Calculations on Lu substituting for Y in YBiO4 in I41/amd (1 in 4) with HSE06@PBE (remark: doubtful) yield a calculated widest DOS gap near the Fermi level EF of 2.499 eV.

Calculations on neutral V_Cd (next to 8 Cd) in NaCd3 in Fm-3m (32-atom simulation cell) with PBE+D4 yield a D(E) averaged from about 0.4 eV below to about 0.4 eV above EF of 0.339 states/eV per atom.

Calculations on the (111) surface plane of fluorite-type NiSi2 (18.7 Å thick film) with LDA yield a D(E) averaged from about 0.2 eV below to about 0.2 eV above EF of 0.314 states/eV per atom.

Calculations on a sheet of W3MoS7Te in Cm (2 layers) with PBE0@PBE (remark: doubtful) yield a CBM depth below vacuum of 3.0 eV.

Calculations on a 2D sheet of SnZnTe2 in R3m (layer number N = 1) with PBE0@PBE (remark: doubtful) yield a CBM depth below vacuum of 3.3 eV.

With PBEsol, we obtain for the (110) surface plane of ScTaMnCo in P4mm (6.5 Å thick film) (remark: doubtful) a nearest-neighbor distance averaged over all atoms of 2.530 Å, a vertical distance between the film's topmost and bottommost nuclei of 4.753 Å and a smallest interatomic separation of 2.447 Å.

Calculations on TaW2CN2 in Cm with PBEsol yield a D(E) averaged from about 0.4 eV below to about 0.4 eV above EF of 0.278 states/eV per atom.

Calculations on spinel ZnIn2O4 in Fd-3m with r2SCAN yield an isotropic aggregate VP of 6.018 km/s, a shear sound speed (polycrystalline) of 3.099 km/s and an elastic Debye temperature θD of 442.9 K.

Calculations on neutral V_Li in LiC in Immm ((001)-oriented, in-plane biaxial strain of -1.2%, supercell size 32 atoms) with PBEsol yield an average outward relaxation of the first-neighbor shell around the defect of 0.100 Å and a maximum displacement of a host atom from its unrelaxed position of 0.292 Å.

With PBEsol+D3, we obtain for a 2D sheet of Ga2SbAs in P4mm (layer number N = 1) (remark: doubtful) a D(E) averaged from about 0.2 eV below to about 0.2 eV above EF of 0.215 states/eV per atom.

With r2SCAN, we obtain for the (100) surface of NiFe in C2/m (4.1 Å film) a D(E) averaged from about 0.2 eV below to about 0.2 eV above EF of 1.090 states/eV per atom and a near-EF spin polarization of -71.83 %.

With r2SCAN, we obtain for InGa3O6 in R3 a shear modulus (VRH average) of 89.33 GPa, a VRH Young's modulus of 234.9 GPa, a stiffness matrix element C11 of 373.9 GPa, a stiffness matrix element C12 of 178.0 GPa, a stiffness matrix element C13 of 125.5 GPa and a stiffness matrix element C33 of 316.9 GPa.

With r2SCAN, we obtain for the (111) surface plane of diamond-cubic Ge (film thickness: 6.7 Å, termination: H) (remark: doubtful: it includes the strain energy of another functional's geometry) a surface energy referenced to the bulk and molecular H2 of 0.284 J/m2.

With HSE06, we obtain for Te_S in a sheet of GeS (1 out of 16) a CBM depth below vacuum of 3.0 eV.

With PBEsol, we obtain for the (110) surface plane of CuNi in P4/mmm (5.3 Å thick film) a net magnetization of 0.3 μ_B/atom.

Calculations on SnSe2 in P6222 with HSE06 yield a calculated minimum direct energy gap of 0.890 eV. In the lab, SnSe2 (CdI2 type (C6), P-3m1) shows a smallest direct gap of 1.62 eV (direct transition, optical absorption).

Calculations on the (111) surface plane of fluorite-type CoSi2 in Fm-3m (9.2 Å thick film) with PBE (remark: doubtful: it includes the strain energy of another functional's geometry) yield an E_surf of 1.6 J/m2.

With PBE0@PBE, we obtain for the (100) surface plane of Cs2S3 in Cmc21 (11.4 Å thick film) a calculated band gap Eg of 3.3 eV.

Calculations on the (0001) surface of V3S4 in P63/m (6.4 Å film) with r2SCAN yield a nearest-neighbor distance averaged over all atoms of 2.250 Å, a vertical distance between the film's topmost and bottommost nuclei of 5.670 Å and a smallest interatomic separation of 2.173 Å.

Calculations on InAlO3 in C2/m with SevenNet-l3i5 (machine-learned potential) (remark: without LO-TO splitting) yield an ω_max(Γ) of 766 cm⁻¹.

Calculations on Hf3AlC in Cmcm with PET-MAD-S 1.6 (machine-learned potential) yield an incompressibility of 126 GPa.

Calculations on Sr2CoH6 in Fm-3m with PBEsol yield a D(E) averaged from about 0.4 eV below to about 0.4 eV above EF of 0.189 states/eV per atom.

Calculations on the (001) surface plane of rock salt BaO in Fm-3m (11.2 Å thick film) with HSE06@PBE yield an ionization potential of 4.2 eV. When BaO (Fm-3m) is measured, the ionisation energy is 5 eV (photoemission threshold).

With LDA, we obtain for zinc blende InP in F-43m (remark: doubtful: it includes the strain energy of another functional's geometry) a ΔHf of -0.2 eV/atom. Measurements on InP (F-43m) find a formation enthalpy of -75 kJ/mol (298 K, thermochemical tables).